Calculated properties

formula; space group; case; theory; remark; result; experiment
half-Heusler TiNiSn; F-43m; -; DFT (r2SCAN); -; V/N 17.2 A^3/atom; volume = 17.47 Å³/atom (diffraction)
(01-12)-oriented LiNbO3-type magnesium metastannate surface; -; -; DFT (r2SCAN); may be polar; surface formation energy 1.87 J/m2; -
BaAs2; #7; -; r2SCAN+rVV10; -; "mass density 5.40 g cm⁻³; signed distance to the hull of all other phases (positive above) -3 meV/atom; cohesive energy 3.77 eV atom⁻¹"; -
Mn2AsO2(PO4); #62; -; r2SCAN+U; -; theoretical E_g^dir 2.94 eV; -
GeAs4Te7; #164; -; r2SCAN+D4; -; "shear modulus 25 GPa; elastic modulus (E) 60 GPa"; -
SrLa2Te4; #122; -; hybrid DFT (HSE06); -; theoretical E_g^dir 1.90 eV; -
HfCr2; Fd-3m; -; DFT (r2SCAN); -; "shear modulus 68 GPa; elastic modulus (E) 150 GPa"; -
ZrAs2; Pnma; -; DFT (r2SCAN); -; "mass density 6.95 g cm⁻³; signed distance to the hull of all other phases (positive above) -72 meV/atom; cohesive energy 4.76 eV atom⁻¹; DOS at E_F 0.12 per eV per atom"; -
FeNi8; #139; -; DFT (r2SCAN); -; heat of formation -0.06 eV atom⁻¹; -
Th3As2N2; #12; -; DFT (r2SCAN); -; net spin moment 0.00 μB per atom; -
tau-Co20Al3B6; -; -; DFT (r2SCAN); -; "maximum magnetic moment on an individual atom 1.51 μB; spontaneous magnetization 0.96 T; absolute spin polarisation at the Fermi level 41 %; ferromagnetic stabilization energy relative to the lowest competing magnetic order 55.8 meV per magnetic atom"; ordered moment = 0.6 μB (for Co, thermomagnetic measurement), saturation moment per atom = 0.41 μB (Cr23C6 type)
Li4BaBi2; #166; -; r2SCAN+rVV10; -; "mass density 5.35 g cm⁻³; signed distance to the hull of all other phases (positive above) -14 meV/atom; cohesive energy 2.78 eV atom⁻¹"; -
(111)-oriented Na2LiAlH6 surface; #225; -; DFT (r2SCAN); -; IP 3.98 eV; -
GdTiO3; #62; -; r2SCAN+DMFT at 600 K with a fixed double counting, paramagnetic; -; "equal-time local moment from DMFT 1.339 μB; DMFT local moment m_loc on long timescales 0.90 μB"; -
Ba3SiS5; #62; -; DFT (r2SCAN); -; heat of formation -2.03 eV atom⁻¹; -
VOF2 (vanadium(IV) oxyfluoride); #9; -; r2SCAN+U; -; "mass density 3.46 g cm⁻³; signed distance to the hull of all other phases (positive above) 30 meV/atom"; VOF2 (phase not stated): density = 3.396 g/cm³ (293 K, pycnometry)
(11-20)-oriented Fe6CoGe surface; #166; -; DFT (r2SCAN); -; E_vac − E_F 4.78 eV; -
Ca2TiWO6; #14; -; r2SCAN+U; -; bulk elastic modulus 187 GPa; -
AgSc5S8; #216; -; DFT (r2SCAN); -; bulk elastic modulus 76 GPa; -
As2S5 (diarsenic pentasulfide); #43; -; r2SCAN+rVV10; -; "mass density 2.67 g cm⁻³; signed distance to the hull of all other phases (positive above) 65 meV/atom; cohesive energy 3.13 eV atom⁻¹"; -
ZrTi2C3; #164; -; DFT (r2SCAN); -; heat of formation -0.93 eV atom⁻¹; -
Mg2NCl (magnesium nitride chloride); #166; compare: mixture; RPBE; -; "V_RPBE 14.84 A^3/atom; RPBE enthalpy of formation ΔH_f at 0 K -1.016 eV atom⁻¹"; -
CsPOS2; #52; -; r2SCAN+rVV10; -; theoretical VBM–CBM gap 3.93 eV; -
Cu3MoSe4; #215; -; r2SCAN+rVV10; -; net spin moment 0.12 μB per atom; -